DFT results

Na₃AuO [Pm3̄m, No. 221] | MACE-MPA-0 (machine-learned potential) (remark: without LO-TO splitting) | highest optical phonon frequency at Γ: 297 1/cm
CuInSnSe₄ [I4̄, No. 82] | PET-OMat-S (machine-learned potential) (remark: without LO-TO splitting) | highest optical phonon frequency at Γ: 214 1/cm
cubic perovskite barium zirconate, sheared by +1.5% between the [110] and [001] axes | DFT (r2SCAN) (remark: without LO-TO splitting) | highest optical phonon frequency at Γ: 500 1/cm; vs experiment: unstrained BaZrO3 (cubic perovskite, Pm-3m): highest zone-centre phonon 516 cm⁻¹ (single crystal, infrared reflectivity with Kramers-Kronig analysis)
rhombohedral KNbO3 [R3m], +2% biaxial strain in the (0001) plane, other dimensions held | DFT (r2SCAN) (remark: without LO-TO splitting) | highest optical phonon frequency at Γ: 596 1/cm; vs experiment: unstrained KNbO3 (R3m): highest zone-centre phonon 600 cm⁻¹ (A1(TO) frequency)
Cu₂PS₄ [I4̄2m, No. 121], -1.2% isotropic strain within the (001) plane | DFT (r2SCAN) (remark: without LO-TO splitting) | highest optical phonon frequency at Γ: 514 1/cm
In3BN3P [P3m1] | DFT-PBEsol (remark: without LO-TO splitting) | highest optical phonon frequency at Γ: 902 1/cm
Ba₃SrSi₂S₈ [C2, No. 5] | hybrid DFT (HSE06) (remark: without LO-TO splitting) | highest optical phonon frequency at Γ: 539 1/cm
Ga₄AlPAs₄ [R3m, No. 160] | PET-OMat-S+D3(BJ) (machine-learned potential) (remark: without LO-TO splitting) | highest optical phonon frequency at Γ: 437 1/cm
HgPbCl₆ [R3̄, No. 148], with the lattice vectors of HgSnCl₆ | DFT (r2SCAN) (remark: without LO-TO splitting) | highest optical phonon frequency at Γ: 274 1/cm
ordered Ga₀.₂₅Al₀.₇₅As [P4̄3m, No. 215], +1.5% isotropic strain within the (001) plane | DFT-PBEsol (remark: without LO-TO splitting) | highest optical phonon frequency at Γ: 368 1/cm
TiNb₂B₄ [Immm, No. 71] | PET-OMAD-S (machine-learned potential) (remark: without LO-TO splitting) | highest optical phonon frequency at Γ: 833 1/cm
TiPt₃ [I4/mmm, No. 139] | DFT (r2SCAN) (remark: without LO-TO splitting) | highest optical phonon frequency at Γ: 185 1/cm
BeZn₄SSe₄ [R3m, No. 160] | DFT-PBEsol (remark: without LO-TO splitting) | highest optical phonon frequency at Γ: 526 1/cm
vacancy-ordered double perovskite Rb2PtBr6 [Fm-3m] | DFT-PBEsol (remark: without LO-TO splitting) | highest optical phonon frequency at Γ: 237 1/cm
Cr₂InB₂ [Cmmm, No. 65] | DFT (r2SCAN) (remark: without LO-TO splitting) | highest optical phonon frequency at Γ: 899 1/cm
Ta₄Mo₃ [P6/mmm, No. 191], with the lattice vectors of Ta₄Cr₃ | SevenNet-l3i5 (machine-learned potential) (remark: without LO-TO splitting) | highest optical phonon frequency at Γ: 370 1/cm
Ga₃BP₄ [R3m, No. 160] | PET-OMat-S (machine-learned potential) (remark: without LO-TO splitting) | highest optical phonon frequency at Γ: 709 1/cm
InGaSSe [P6₃mc, No. 186], sheared by +2.25% between the [11̄00] and [0001] axes | MACE-MPA-0+D3(BJ) (machine-learned potential) (remark: without LO-TO splitting) | highest optical phonon frequency at Γ: 286 1/cm
SrPb₂SiCl₂ [Immm, No. 71] | r²SCAN+rVV10 (remark: without LO-TO splitting) | highest optical phonon frequency at Γ: 266 1/cm
Ca₃NF₃ [P2₁/m, No. 11] | DFT (r2SCAN) (remark: without LO-TO splitting) | highest optical phonon frequency at Γ: 511 1/cm
Ag₂AuIn [P4/mmm, No. 123] | PET-OMat-S (machine-learned potential) (remark: without LO-TO splitting) | highest optical phonon frequency at Γ: 135 1/cm
ordered Sc₀.₇₅In₀.₂₅N [Pmmm, No. 47], +1.2% isotropic strain within the (010) plane | PET-OMat-S+D3(BJ) (machine-learned potential) (remark: without LO-TO splitting) | highest optical phonon frequency at Γ: 569 1/cm
Cd4MgBeSe5Te [Cm] | DFT-PBEsol (remark: without LO-TO splitting) | highest optical phonon frequency at Γ: 471 1/cm
In4GaAs2Bi3 [R3m] | DFT (r2SCAN) (remark: without LO-TO splitting) | highest optical phonon frequency at Γ: 207 1/cm
BaAg2SeTe [P3m1] | PET-OMAD-S (machine-learned potential) (remark: without LO-TO splitting) | highest optical phonon frequency at Γ: 145 1/cm
ordered Hf₁.₅Zr₀.₅N [Amm2, No. 38] | DFT-PBEsol (remark: without LO-TO splitting) | highest optical phonon frequency at Γ: 570 1/cm
HfPdNi2Ge2 [P4mm] | DFT-PBEsol (remark: without LO-TO splitting) | highest optical phonon frequency at Γ: 274 1/cm
TiWVC3 [P3m1], +1% biaxial strain in the (10-10) plane | DFT (r2SCAN) (remark: without LO-TO splitting) | highest optical phonon frequency at Γ: 671 1/cm
MgZn₄S₃Te₂ [Imm2, No. 44] | hybrid DFT (HSE06) (remark: without LO-TO splitting) | highest optical phonon frequency at Γ: 354 1/cm
CsVCl₆ [R3̄, No. 148] | BEEF-vdW (remark: without LO-TO splitting) | highest optical phonon frequency at Γ: 326 1/cm
SrAl2Te4 [P4/nbm], -1% biaxial strain in the (110) plane | DFT-PBEsol (remark: without LO-TO splitting) | highest optical phonon frequency at Γ: 363 1/cm
Cu2HgZrSe2Te2 [Fmm2], +1% biaxial strain in the (100) plane | DFT-PBEsol (remark: without LO-TO splitting) | highest optical phonon frequency at Γ: 253 1/cm